Calculated properties

When SnTe in Pnma, #62 (+0.5% uniaxial strain along [010]) is calculated with BEEF-vdW, the volume is 35.6 A^3/atom. When unstrained SnTe (Fm-3m) is measured, the volume is 31.55 Å³/atom (diffraction).
When Zr<sub>6</sub>SiAs<sub>2</sub> in P-62m, #189 is calculated with DFT-HSE06, the volume is 19.6 A^3/atom.
When W<sub>2</sub>Co<sub>3</sub>Ni<sub>3</sub> in R32, #155 (+2.25% biaxial strain in the (0001) plane) is calculated with MACE-MPA-0 (machine-learned potential), the volume is 12.3 A^3/atom.
When TiMoMn<sub>4</sub> in F-43m, #216 (-1.6% biaxial strain in the (001) plane) is calculated with MACE-MPA-0 (machine-learned potential), the volume is 12.5 A^3/atom.
We ran DFT-r2SCAN on Ge4Hf4MoTaZr2 in I4mm and found that its volume is 18.7 A^3/atom.
We ran HSE06+D3 on C<sub>5</sub>H<sub>8</sub>Te<sub>3</sub> in C2/c, #15 and found that its volume is 15.8 A^3/atom.
When stannite Cu<sub>2</sub>CdGeSe<sub>4</sub> is calculated with DFT-r2SCAN, the volume is 23.1 A^3/atom.
We ran MACE-MPA-0 (machine-learned potential) on Mn<sub>2</sub>Fe<sub>3</sub>Pt<sub>5</sub> in P4/mmm, #123 (remark: not the ground state) and found that its volume is 14.4 A^3/atom.
When AlPO<sub>4</sub> in Cmcm, #63 is calculated with DFT-r2SCAN, the volume is 9.6 A^3/atom. In the lab, AlPO4 (P3121) shows a volume of 12.86 Å³/atom (diffraction).
We ran B3PW91 on CdAl<sub>2</sub>O<sub>4</sub> in P-42m, #111 and found that its volume is 13.2 A^3/atom.
When Al<sub>6</sub>BAs<sub>7</sub> in R3m, #160 (+2.25% biaxial strain in the (0001) plane) is calculated with DFT-r2SCAN, the volume is 22.4 A^3/atom.
We ran DFT-r2SCAN on Ru<sub>2</sub>NiCu<sub>5</sub> in C2/m, #12 (at 20 GPa) and found that its volume is 11.2 A^3/atom.
We ran PET-OMat-S (machine-learned potential) on NiMo<sub>8</sub> in I4/mmm, #139 and found that its volume is 15.3 A^3/atom.
When VSiCSn in Pmm2, #25 is calculated with DFT-PBEsol, the volume is 17.5 A^3/atom.
When NaBi<sub>2</sub>S<sub>3</sub>F in P2<sub>1</sub>/m, #11 is calculated with PBEsol+D3, the volume is 21.7 A^3/atom.
We ran DFT-PBEsol on Rb<sub>2</sub>AgBr<sub>7</sub> in I4/mmm, #139 and found that its volume is 34.1 A^3/atom.